We ran PBEsol on RbNa2Cu3P2 [R-3m] and found that its bulk modulus is 36 GPa. When MnCo2Al (alloy, Pm-3m) is measured, the formation enthalpy is -110.4 kJ/mol (298 K, high-temperature direct synthesis calorimetry). We ran mBEEF on MnCo2Al [No. 221] (remark: doubtful: it includes the strain energy of another functional's geometry) and found that its formation energy is -0.41 eV per atom. When LaBi2 [No. 63] is calculated with SG4, the density of states within about 0.2 eV of the Fermi level is 0.529 states/eV per atom. When 2H-VS2 (strained +3.6% in shear between [1-100] and [0001]) is calculated with LDA, the magnetic moment is 0.01 μB per atom. When Ga4Al3As7 [No. 146] (under 2 GPa) is calculated with PBEsol (remark: doubtful), the electron effective mass is 0.08 electron masses. When C10H24Cu2N4O8 [No. 2] (under 8 GPa) is calculated with r2SCAN+D3(BJ) (remark: not the ground state; doubtful: two programs disagree under rVV10), the electron effective mass is 5.89 electron masses. When Mn5Ni [No. 189] is calculated with OFR2, the volume is 10.3 Å³ per atom. When ScGaAl2O6 [No. 164] is calculated with GW (G₀W₀@PBE), the calculated band gap is 5.43 eV. We ran PET-MAD-S 1.6 (machine-learned potential) on Pb3GeSe4 [R-3m] (remark: doubtful: it includes the strain energy of another functional's geometry) and found that its energy relative to the Pm order is -5.619 meV/atom. We ran SCAN on MgZn5Se2Te4 [P3m1] and found that its hole mass (harmonic mean over directions) is 0.319 m_e. When LiSn2Cl5 [P1] is calculated with r2SCAN, the electron effective mass is 0.66 electron masses. When monoclinic Cr5Te8 is calculated with PBEsol, the formation energy is -0.14 eV per atom. We ran HISS on Ni3Pd3AgBi [No. 38] (nonmagnetic calculation) and found that its density of states within about 0.4 eV of the Fermi level is 0.578 states/eV per atom. We ran PBEsol on MgMn2NP [No. 63] and found that its formation energy is -0.67 eV per atom. When Co4GeSi [No. 123] (at the lattice parameters of Pt4GeSi) is calculated with r2SCAN (remark: doubtful), the spin polarisation near the Fermi level is -4.18 %. We ran PET-OMat-S (machine-learned potential) on Sc4Ag2InAl [R-3m] and found that its elastic constant C44 is 27.52 GPa, its Poisson's ratio (Hill average) is 0.314, its longitudinal speed of sound in a polycrystal is 4.685 km/s, its transverse speed of sound in a polycrystal is 2.438 km/s and its elastic Debye temperature is 294.6 K. We ran r2SCAN on MgZn5Se6 [R3] and found that its calculated smallest direct gap is 2.086 eV. When ScOI [No. 12] is calculated with optB86b-vdW, the calculated band gap is 1.93 eV. We ran HSE06 on Ca4RuO6 [No. 167] (uniaxial strain ∥ [0001]: -2.4%, transverse dimensions constant) and found that its largest spin moment on one atom is 1.552 μB. When Pd2C [No. 140] is calculated with HSE06 (remark: doubtful), the calculated band gap is 0.00 eV. When VAu [P4/mmm] is calculated with SCAN, the magnetic moment is 0.00 μB per atom. We ran r2SCAN-L on Co3Ni [No. 187] and found that its magnetic moment is 1.43 μB per atom. We ran r2SCAN on Ge3O4 [No. 55] (strained +1.12% in shear between [100] and [010]) and found that its energy relative to the unstrained cell is 0.383 meV/atom and its shear stress is 0.615 GPa. When Cu3Sn [No. 194] (biaxial ε∥ = +2.4%, (11-20) plane) is calculated with PBEsol, the density of states within about 0.2 eV of the Fermi level is 0.284 states/eV per atom, the energy relative to the unstrained cell is 6.264 meV/atom and the mean in-plane stress, positive in tension is 3.340 GPa. When Hf4Ni3Zn [No. 123] is calculated with mBEEF, the density of states within about 0.2 eV of the Fermi level is 0.719 states/eV per atom. We ran PBEsol on Hf2AlC MAX phase [P63/mmc] and found that its lowest optical phonon at the zone centre (negative if imaginary) is 53.12 cm⁻¹. We ran r2SCAN on Hf4NiPd7Zn4 [No. 215] (at the lattice parameters of Hf4NiPd7Sn4) and found that its mean distance to the nearest neighbour is 2.791 Å and its mean distance from the Zn site to its 14 nearest neighbours is 3.012 Å. We ran rVV10 on BaCuTe2 [No. 129] ((001) plane strained biaxially by +1%, remaining dimensions unchanged) and found that its density of states within about 0.2 eV of the Fermi level is 0.267 states/eV per atom. When CoAgSn6 [No. 148] is calculated with rev-vdW-DF2 (remark: doubtful: it includes the strain energy of another functional's geometry), the formation energy is 0.02 eV per atom. We ran r2SCAN on Pt2AuAl [No. 123] and found that its density of states within about 0.2 eV of the Fermi level is 0.248 states/eV per atom, its shear modulus (Hill average) is 52.45 GPa, its Young's modulus (Hill average) is 144.6 GPa, its elastic constant C11 is 303.5 GPa, its elastic constant C12 is 131.0 GPa and its elastic constant C13 is 171.1 GPa. We ran HSE06 on In2Ga3P4As [No. 8] (+2% strain applied along the [100] axis) and found that its longest distance from Ga to its first shell of neighbours is 2.473 Å and its mean transverse strain is -0.474 %. We ran EV93 on Ba2SrSb2 [P-3m1] and found that its electron effective mass is 0.42 electron masses.